Simulation summary

We ran GGA-PBE on SrGe2 (space group No. 164) and found that its volume is 26 A^3/atom. Experiment gives SrGe2 (P-3m1) a volume of 25.11 Å³/atom (diffraction).
When a neutral native Ga interstitial (Ga_{i}) in Ga3AsSb2 (space group No. 156) (simulation box of 24 atoms) is calculated with GGA-PBEsol, the electronic density of states near the Fermi level (within about 0.4 eV) is 0.117 states/eV per atom.